Formula  Space group  Case  Functional  Remark  Result  measured
rutile-type O2Zr  -  under biaxial strain of +2.4% in the (001) plane  PBEsol  -  total energy per atom referenced to zero strain 14.30 meV per atom; mean in-plane normal stress in the tension-positive convention 7.580 GPa  -
O3W  Cmcm  [100] axis strained by -3%, remaining dimensions unchanged  PBE  -  largest O–ligand distance in the first coordination shell 1.899 Å  -
Ruddlesden-Popper Sr2ZrO4  I4/mmm  -  HSE06@PBE  -  calculated minimum direct band gap 5.318 eV  -
YSc6N7  R-3m  -1.5% biaxial strain in the (0001) plane  rSCAN  -  calculated energy gap 0.20 eV  -
RuCu2  Fm-3m  on the lattice of CoCu2  PBE  -  calculated energy gap 0.00 eV  -
Ba2O6TiZr  P4/mmm  under biaxial strain of -0.75% in the (001) plane  PBE  -  electron effective mass 0.64 m0  -
Be3S2Se2Zn  R3m  -  PBE  -  electron effective mass 0.36 m0  -
O6Pb2TiZr  Cm  -  mBJ  -  calculated minimum direct band gap 3.338 eV  -
stannite-type Cu2FeSe4Sn  -  -  LDA  -  atomic volume 22.0 A^3/atom  -
AlN4Sc2Y  Cm  under biaxial strain of +2% in the (001) plane  PBEsol  -  atomic volume 11.7 A^3/atom  -
In2GaAlS6  R3  R3 order with 50% unlike pairs  PW91  doubtful: it includes the strain energy of another functional's geometry  ΔEf -0.69 eV/atom  -
AlGa2P2As  I-4m2  -  PBEsol  doubtful  electron effective mass 0.35 m0  -
ZnTe  F-43m  +2% biaxial strain in the (001) plane  bond-order (force field)  -  atomic volume 27.8 A^3/atom  unstrained ZnTe (F-43m): volume = 28.08 Å³/atom (diffraction)
HgO  P3_121  -  revPBE  -  atomic volume 16.6 A^3/atom  HgO (Imm2): volume = 16.13 Å³/atom (diffraction)
RuOS  Cmmm  -  PBE  -  ΔEf -0.51 eV/atom  -
Sn  Fmmm  -  r2SCAN  doubtful: it includes the strain energy of another functional's geometry  energy difference ΔE with respect to the Pm-3m phase 100.2 meV per atom  -
Ag2Au3Bi3In2  C2/m  -  PBEsol  -  atomic volume 23.7 A^3/atom  -
Mo5W2  C2/m  -  LDA  -  D(E) averaged from about 0.2 eV below to about 0.2 eV above EF 0.575 states/eV per atom  -
Ge4S2SeTe  Pm  ε_[100] = -1%, uniaxial  HSE06@PBE  -  calculated energy gap 1.01 eV  -
As2CdSi  R3m  under biaxial strain of +2.4% in the (0001) plane  PET-MAD-S 1.6 (machine-learned potential)  -  atomic volume 25.8 A^3/atom  -
NbP  I4_1md  -  r2SCANh  -  calculated energy gap 0.00 eV  band gap = 0 eV (a metal, no gap)
Cd5HgS3Te3  P3m1  +2% biaxial (11-20) strain at constant perpendicular cell length  RPBE  -  calculated energy gap 0.00 eV  -
AlLaO3  P6_3/mmc  -  r2SCAN  -  energy difference ΔE with respect to the I4/mcm phase 297.2 meV per atom  -
2H-SZn  -  ε_[0001] = +1.5%, uniaxial  Stillinger-Weber (force field)  -  atomic volume 19.8 A^3/atom  unstrained SZn (P63mc): volume = 19.81 Å³/atom (diffraction)
CNRuW  P3m1  -  SevenNet-l3i5 (machine-learned potential)  without LO-TO splitting  maximum zone-center phonon frequency (no LO-TO splitting) 867 1/cm  -
F2PbS2Zr  P4mm  -  SevenNet-0 (machine-learned potential)  without LO-TO splitting  maximum zone-center phonon frequency (no LO-TO splitting) 344 1/cm  -
zinc-blende AlP  F-43m  +0.75% biaxial strain in the (001) plane  PET-OMAD-S (machine-learned potential)  without LO-TO splitting  maximum zone-center phonon frequency (no LO-TO splitting) 429 1/cm  unstrained AlP (sphalerite, F-43m): zone-centre TO phonon = 439 cm⁻¹ (298 K)
Co2ZrTi2  I4/mmm  -  MACE-MPA-0 (machine-learned potential)  doubtful: it relaxed to a cell whose proportions differ from the given one's by over 8%  c44 31.82 GPa; ν_VRH 0.406; isotropic aggregate VP 5.223 km s⁻¹; S-wave velocity of the polycrystalline material 2.080 km s⁻¹; elastic-constant Debye temperature TD 279.8 K  -
TiGeSiO6  P2  -3.6% uniaxial strain along [001], other dimensions held  PBEsol  -  reciprocal of the direction-averaged inverse hole effective mass 2.345 m0; total energy per atom referenced to zero strain 9.684 meV per atom; longitudinal stress in uniaxial tension (+) or compression (−) -4.773 GPa  -
Co6Ge5SiZr  P6mm  +3% biaxial (0001) strain at constant perpendicular cell length  MACE-MPA-0 (machine-learned potential)  -  total energy per atom referenced to zero strain 27.99 meV per atom; mean in-plane normal stress in the tension-positive convention 10.44 GPa  -
GeSi2  P-3m1  ε_[1-100] = -1.2%, uniaxial  HSE06@PBE  -  calculated minimum direct band gap 1.907 eV  -
Br3Cl3Cs2Pb2  P-4m2  under biaxial strain of +3% in the (001) plane  PBE  -  length of lattice vector a 6.054 Å; c 11.63 Å; calculated density 3.997 g/cm3; ⟨dNN⟩ 3.193 Å; shortest center-to-vertex distance in the Cl coordination polyhedron 2.819 Å; largest Cl–ligand distance in the first coordination shell 3.027 Å  -